Simulation summary

CdZnMo2O8 [No. 3], (100) plane strained biaxially by +1.6%, remaining dimensions unchanged by DFT-PBE => electron effective mass 1.56 m_e
NiSi2 [Fm-3m], +2% uniaxial strain along [111] by DFT-PBE => V/N 13.6 A^3/atom; vs measured: unstrained NiSi2 (Fm-3m): volume 13.17 Å³/atom (diffraction)
PdCuNiSn [No. 216], at p = 5 GPa by MACE-MPA-0 (machine-learned potential) => V/N 14.3 A^3/atom
SiGe [No. 156] by DFT-PBEsol (remark: without LO-TO splitting) => highest phonon wavenumber at q = 0 (without LO–TO splitting) 476 cm^-1; vs measured: Si0.5Ge0.5 (diamond-type random alloy, Fd-3m): highest zone-centre phonon 490 cm⁻¹ (film, 300 K, Raman scattering)
PtCuAl3 [No. 156], biaxial ε_∥ = +2%, (0001) plane by DFT-r2SCAN => lowest optical-branch frequency at the BZ center (negative for an imaginary mode) 103.7 cm^-1
zirconium oxide [No. 137] by vdW-DF-cx => lowest optical-branch frequency at the BZ center (negative for an imaginary mode) 115.0 cm^-1
CrVO3F [Cmcm] by PBE+U => largest on-site spin moment 2.940 μB
Sr4P3 [No. 220] by DFT-PBE => crystallographic density D_x 3.671 g/cm³, mean nearest-neighbor separation 3.067 Å, a 9.292 Å, average P-site bond length (8 nearest neighbors) 3.222 Å
wurtzite AlAs [P63mc] by DFT (LDA) => C13 35.88 GPa, C33 155.0 GPa, C44 34.00 GPa, isotropic Poisson ratio (VRH) 0.265, empirically estimated Vickers hardness 6.276 GPa, isotropic aggregate V_P 5.854 km s⁻¹; vs measured: AlAs (F-43m): Poisson's ratio 0.27, Knoop hardness 5 GPa, longitudinal speed of sound 5.7 km/s (approximate, derived from GaAs/AlAs superlattice line frequencies with elastic model, along growth axis, Raman folded acoustic phonons)
InSnTe2 [No. 123] by MACE-MPA-0 (machine-learned potential) (remark: without LO-TO splitting) => highest phonon wavenumber at q = 0 (without LO–TO splitting) 81 cm^-1
CuAu-I-type Ga2SbAs, under +3.38% shear between [110] and [001] by DFT-PBE (remark: without LO-TO splitting) => highest phonon wavenumber at q = 0 (without LO–TO splitting) 229 cm^-1
Ge3CO8 [No. 65], keeping the Si3CO8 lattice by DFT-PBEsol => calculated band gap 2.13 eV
EuNiGa3 [No. 221] by PBE+U => a 6.516 Å
elemental selenium [No. 152], biaxial ε_∥ = +1.5%, (0001) plane by r2SCAN+D3(BJ) => V/N 27.2 A^3/atom; vs measured: unstrained Se (P3121): volume 26.10 Å³/atom (diffraction)
ZrVSe4 [Pc] by DFT (LDA) => net spin moment 0.17 μB per atom
W4Mo3 [No. 42] by DFT-PBEsol => N(E) within ~0.2 eV of E_F 0.507 states/eV per atom
PbSnS2, ultrathin sheet, biaxial in-plane strain ε = +1.5% by DFT-PBE (remark: doubtful) => EA 3.36 eV
antimony(III) selenide, ultrathin sheet, biaxial in-plane strain ε = -2% by PBEsol+D3 => calculated band gap 0.84 eV
Ag2TaSbO6 [No. 148] by SevenNet-0 (machine-learned potential) => formation energy -1.48 eV atom⁻¹
WMoS4 [No. 164] by DFT-HSE06 => calculated band gap 1.35 eV; vs measured: WMoS4 (alloy, P63/mmc): band gap 1.4 eV (photoluminescence at ambient conditions)
VSnSe4 [No. 164], (0001) plane strained biaxially by -3.6%, remaining dimensions unchanged by DFT (LDA) => spin polarization ratio near the Fermi energy 13.70 %, largest on-site spin moment 0.790 μB
GeTi2O6 [No. 21], keeping the GeHf2O6 lattice by DFT-PBE => calculated smallest direct gap 3.005 eV
GeSi3 [No. 160] by DFT-PBEsol => C33 177.5 GPa, C44 52.23 GPa
CuBS2 [No. 122], biaxial ε_∥ = -2.4%, (001) plane by DFT (LDA) => calculated band gap 1.86 eV; vs measured: unstrained CuBS2 (I-42d): band gap 3.61 eV (powder, UV-Vis diffuse reflectance)